PET-OMat-S (machine-learned potential) gives W2Mo2Ni (space group P1) a ΔH$_f$ of 0.17 eV atom⁻¹.
GW (G₀W₀@r2SCAN) predicts that Ca2HfTiO6 (space group I4/m) (+1.6% uniaxial strain along [100]) has a calculated bandgap energy of 4.82 eV.
HSE gives Ca$_2$LiGa$_3$Al$_4$ (space group P$\bar{4}$m2) an atomic volume of 20.1 Å^3/atom.
GGA-PBEsol gives CaTi$_2$O$_5$ (space group P$\bar{1}$) an atomic volume of 12.2 Å^3/atom.
MACE-MPA-0 (machine-learned potential) gives InBi (space group P4/nmm) (+4.5% biaxial strain in the (100) plane, other dimensions held) (remark: without LO-TO splitting) a highest phonon wavenumber at q = 0 (without LO–TO splitting) of 111 cm⁻¹.
GGA-PBEsol gives Mn$_3$Fe$_2$Pt (space group P3m1) (remark: not the ground state; doubtful) an elastic modulus C$_{13}$ of 81.80 GPa, an elastic modulus C$_{33}$ of 426.5 GPa, an elastic modulus C$_{44}$ of 110.2 GPa, a highest spin magnetic moment among all atomic sites of 1.557 Bohr magnetons, a Poisson's ratio from the Hill-averaged bulk and shear moduli of 0.234 and a polycrystalline longitudinal elastic wave velocity v$_l$ of 5.934 km/s.
GGA-PBEsol predicts that SrCaFeN$_2$ (space group C2/m) (-2.25% uniaxial strain along [100], other dimensions held) (remark: doubtful) has an electron effective mass m* of 3.18 m_e.
GGA-PBEsol predicts that a freestanding sheet of B$_2$NSb (+2.25% biaxial strain in its plane) has a calculated min. direct gap of 0.161 eV.
PBEsol+DMFT predicts that MnGe (space group P213) (-1% biaxial strain in the (111) plane) has a calculated bandgap energy of 0.00 eV. Measurements on unstrained MnGe (P213) find a band gap of 0 eV (a metal, no gap).
GGA-PBEsol predicts that Ta$_8$Co (space group I4/mmm) (-3% biaxial strain in the (001) plane, other dimensions held) has a N(E) within ~0.2 eV of E$_F$ of 0.759 states/eV per atom, an energy difference ΔE with respect to the unstrained lattice of 48.22 meV/atom and a mean in-plane normal stress in the tension-positive convention of -16.56 GPa.
r²SCAN predicts that CdHfN$_2$ (space group I4$_1$/amd) has an elastic modulus C$_{33}$ of 209.6 GPa, an elastic modulus C$_{44}$ of 110.6 GPa, a Poisson's ratio from the Hill-averaged bulk and shear moduli of 0.284, a polycrystalline longitudinal elastic wave velocity v$_l$ of 5.566 km/s, a transverse elastic wave velocity in the polycrystal of 3.057 km/s and a Θ$_D$ (elastic) of 435.0 K.
LDA gives CsRb3Pb2Sn2 (space group Pm) a ΔH$_f$ of -0.22 eV atom⁻¹.